nickel orthogermanate [Fd-3m], (001) plane strained biaxially by -1.6% / PBEsol / density 6.219 g/cm^3 / ⟨dNN⟩ 1.854 Å / shortest center-to-vertex distance in the Ge coordination polyhedron 1.790 Å / d_max from Ge to its first coordination shell 1.790 Å / (001) out-of-plane strain 1.655 %
diantimony tritelluride [R-3m] / r2SCAN+D4 / mean atomic volume 33.1 Å^3/atom [expt.: volume = 31.97 Å³/atom (302 K, diffraction)]
ordered In0.5Ga0.5P0.5As0.5 [Pmm2], ε_[010] = -1.2%, uniaxial / GW (G0W0@PBE) / calculated direct band gap 0.701 eV
silicon(IV) oxide [P6322], (0001) plane strained biaxially by +1.2% / Tersoff (force field) / mean atomic volume 16.8 Å^3/atom [expt.: unstrained SiO2 (P3121): volume = 12.56 Å³/atom (diffraction)]
Ag3YBr6 [Fm-3m] / r²SCAN / E_form -0.88 eV/atom
ordered Sn0.5Ge0.5Se2 [P2/m], ε_[001] = -1%, uniaxial / PBE+D3(BJ) / unit-cell parameter a 5.957 Å / lattice parameter b 3.730 Å / unit cell dimension c 6.401 Å / density 5.922 g/cm^3 / ⟨dNN⟩ 2.611 Å / shortest center-to-vertex distance in the Ge coordination polyhedron 2.591 Å
GeSiCSn [P3m1], (0001) plane strained biaxially by -3% / PBEsol / density of states within about 0.2 eV of the Fermi energy 0.108 states/eV per atom / strain energy 26.70 meV atom⁻¹ / avg. in-plane stress (+ = tension) -7.978 GPa
TaMoC2 [P4/mmm] / r²SCAN / c13 172.1 GPa / c33 671.1 GPa / c44 161.8 GPa / Poisson's ratio νH in the Hill approximation 0.259 / polycrystalline longitudinal sound velocity 7.206 km/s / S-wave velocity of the polycrystalline material 4.108 km/s
Cu2MgHfSe4 [P-3m1] / PBEsol / mean atomic volume 23.0 Å^3/atom
W2As3 [C2/m], ε_[100] = -0.8%, uniaxial / PBE / density of states within about 0.2 eV of the Fermi energy 0.373 states/eV per atom / strain energy 0.477 meV atom⁻¹ / longitudinal stress in uniaxial tension (+) or compression (−) -1.049 GPa
CaF2-type nickel disilicide / PBE / unit-cell parameter a 5.451 Å / density 4.710 g/cm^3 / ⟨dNN⟩ 2.360 Å [expt.: a = 5.406 Å (cubic), density = 4.89 g/cm³ (cubic)]
Ba3Zr2HfO9 [P4/mmm] / SevenNet-0 (machine-learned potential) / minimum optical phonon frequency ω_min at the Γ point (imaginary modes negative) 62.22 cm-1